DFT results

monoclinic In6PSb3As2 (C2, monoclinic) by PBEsol -> polycrystalline longitudinal sound velocity 3.824 km s⁻¹, polycrystalline transverse sound velocity 2.065 km s⁻¹, Debye temperature ΘD from the average sound velocity 219.1 K
Mg3GaC (Pm-3m) by SevenNet-l3i5 (machine-learned potential) -> polycrystalline longitudinal sound velocity 5.936 km s⁻¹, polycrystalline transverse sound velocity 3.190 km s⁻¹, Debye temperature ΘD from the average sound velocity 411.1 K
orthorhombic ordered V3Mo1.5W0.5 (Amm2, orthorhombic) by PBEsol -> polycrystalline longitudinal sound velocity 5.704 km s⁻¹, polycrystalline transverse sound velocity 2.365 km s⁻¹, Debye temperature ΘD from the average sound velocity 331.9 K
LiTiPdTl (F-43m) by PET-OMAD-S (machine-learned potential) -> polycrystalline longitudinal sound velocity 4.063 km s⁻¹, polycrystalline transverse sound velocity 1.927 km s⁻¹, Debye temperature ΘD from the average sound velocity 256.4 K
ZrTa2MoSi2 (Cm) by PBEsol -> polycrystalline longitudinal sound velocity 5.813 km s⁻¹, polycrystalline transverse sound velocity 3.268 km s⁻¹, Debye temperature ΘD from the average sound velocity 429.4 K
cubic RhAl3 (Pm-3n, cubic) by SevenNet-0 (machine-learned potential) -> polycrystalline longitudinal sound velocity 6.043 km s⁻¹, polycrystalline transverse sound velocity 2.698 km s⁻¹, Debye temperature ΘD from the average sound velocity 368.3 K
monoclinic ordered In0.5Al0.5BP2 (Pm, monoclinic) by PBEsol -> polycrystalline longitudinal sound velocity 6.952 km s⁻¹, polycrystalline transverse sound velocity 4.004 km s⁻¹, Debye temperature ΘD from the average sound velocity 517.0 K
monoclinic MnRuBi4 (P2/m, monoclinic) by PBEsol (remark: not the ground state) -> polycrystalline longitudinal sound velocity 3.284 km s⁻¹, polycrystalline transverse sound velocity 1.830 km s⁻¹, Debye temperature ΘD from the average sound velocity 210.9 K
orthorhombic ordered Sr0.5Ca0.5Y2Ag2Au (Imm2, orthorhombic) by PBEsol -> polycrystalline longitudinal sound velocity 3.634 km s⁻¹, polycrystalline transverse sound velocity 1.904 km s⁻¹, Debye temperature ΘD from the average sound velocity 220.7 K
cubic Ti3Ga (Pm-3n, cubic) by PET-OMAD-S (machine-learned potential) -> polycrystalline longitudinal sound velocity 5.654 km s⁻¹, polycrystalline transverse sound velocity 3.031 km s⁻¹, Debye temperature ΘD from the average sound velocity 403.4 K; vs experiment: Ti3Ga (P63/mmc): Debye temperature = 430 K (polycrystal, calorimetric, specific heat)
orthorhombic Y2MnFe3Al4C2 (Fmmm, orthorhombic) by PBEsol -> polycrystalline longitudinal sound velocity 7.586 km s⁻¹, polycrystalline transverse sound velocity 4.595 km s⁻¹, Debye temperature ΘD from the average sound velocity 636.0 K
K2NaP (F-43m) by PET-OMat-S (machine-learned potential) -> polycrystalline longitudinal sound velocity 3.266 km s⁻¹, polycrystalline transverse sound velocity 1.115 km s⁻¹, Debye temperature ΘD from the average sound velocity 124.2 K
monoclinic BeAg2IBr3 (Cm, monoclinic) by GFN1-xTB (tight binding) -> polycrystalline longitudinal sound velocity 2.414 km s⁻¹, polycrystalline transverse sound velocity 1.081 km s⁻¹, Debye temperature ΘD from the average sound velocity 114.3 K
LiNbRhTl (F-43m) by PET-OMat-S (machine-learned potential) -> polycrystalline longitudinal sound velocity 4.393 km s⁻¹, polycrystalline transverse sound velocity 2.243 km s⁻¹, Debye temperature ΘD from the average sound velocity 294.3 K
cubic Lu4NO3 (Pm-3m, cubic) by SevenNet-0 (machine-learned potential) -> polycrystalline longitudinal sound velocity 4.555 km s⁻¹, polycrystalline transverse sound velocity 2.430 km s⁻¹, Debye temperature ΘD from the average sound velocity 346.0 K
tetragonal ordered In0.25Al0.25Ga0.5Sb (I-4, tetragonal) by PET-OMAD-S+D3(BJ) (machine-learned potential) -> polycrystalline longitudinal sound velocity 3.926 km s⁻¹, polycrystalline transverse sound velocity 2.132 km s⁻¹, Debye temperature ΘD from the average sound velocity 230.4 K
monoclinic ordered K2Sn0.5Ge0.5SeTe (Pm, monoclinic) by PBEsol -> polycrystalline longitudinal sound velocity 2.707 km s⁻¹, polycrystalline transverse sound velocity 1.444 km s⁻¹, Debye temperature ΘD from the average sound velocity 144.7 K
orthorhombic La2Pd2Sn (Immm, orthorhombic) by PBEsol -> polycrystalline longitudinal sound velocity 3.816 km s⁻¹, polycrystalline transverse sound velocity 1.837 km s⁻¹, Debye temperature ΘD from the average sound velocity 214.7 K
SrCa3Pt6Cu2 (R3m) by PBEsol -> polycrystalline longitudinal sound velocity 4.172 km s⁻¹, polycrystalline transverse sound velocity 2.177 km s⁻¹, Debye temperature ΘD from the average sound velocity 276.7 K
Li2ZnCdIn2Se6 (P1) by PBEsol -> polycrystalline longitudinal sound velocity 3.491 km s⁻¹, polycrystalline transverse sound velocity 1.773 km s⁻¹, Debye temperature ΘD from the average sound velocity 201.0 K
orthorhombic In3BP3Sb (Amm2, orthorhombic) by PBEsol -> polycrystalline longitudinal sound velocity 4.824 km s⁻¹, polycrystalline transverse sound velocity 2.665 km s⁻¹, Debye temperature ΘD from the average sound velocity 309.4 K
monoclinic ordered Mg0.25Zn0.75S0.5Se0.25Te0.25 (Pm, monoclinic) by PBEsol -> polycrystalline longitudinal sound velocity 4.528 km s⁻¹, polycrystalline transverse sound velocity 2.300 km s⁻¹, Debye temperature ΘD from the average sound velocity 270.3 K
cubic CaLuZn4 (F-43m, cubic) by PET-OMat-S (machine-learned potential) -> polycrystalline longitudinal sound velocity 3.778 km s⁻¹, polycrystalline transverse sound velocity 2.075 km s⁻¹, Debye temperature ΘD from the average sound velocity 257.2 K
tetragonal BeZnGe2As4 (I-4, tetragonal) by PBEsol -> polycrystalline longitudinal sound velocity 5.088 km s⁻¹, polycrystalline transverse sound velocity 2.994 km s⁻¹, Debye temperature ΘD from the average sound velocity 358.5 K